{"formula": "Ge3Si", "sg": "P6_3mc", "xc": "r²SCAN", "lowest zone-centre optic mode frequency (negative when imaginary) [cm^-1]": 55.04}
{"formula": "Mg2TlAl", "sg": "F-43m", "xc": "r²SCAN", "volume per atom [Å³/atom]": 22.3}
{"formula": "In2Ga3As5", "sg": "I-4m2", "case": "+2.25% uniaxial strain along [110]", "xc": "LDA", "volume per atom [Å³/atom]": 24.5}
{"formula": "orthorhombic GeS", "sg": "Pnma", "case": "+3% biaxial strain in the (100) plane", "xc": "LDA", "volume per atom [Å³/atom]": 20.0, "observed": "unstrained GeS (Pnma): volume = 20.54 Å³/atom (diffraction)"}
{"formula": "Ga4P3As", "sg": "Amm2", "case": "pressure: 3 GPa", "xc": "r²SCAN", "effective mass of electrons [m_0]": 0.35}
{"formula": "BaSrMnWO6", "sg": "F-43m", "xc": "PBEsol+U", "total magnetic moment per atom [μ_B/atom]": 0.50}
{"formula": "SrBaMn2O5", "sg": "Pmmm", "xc": "GGA-PBEsol", "volume per atom [Å³/atom]": 12.8}
{"formula": "CoCu", "sg": "Cmmm", "xc": "GGA-PBEsol", "mean density of states in a window of roughly ±0.2 eV centred on EF [states/eV per atom]": 0.948, "electron spin polarization in an energy window around EF [%]": -65.93, "largest atomic spin magnetic moment [Bohr magnetons]": 1.600}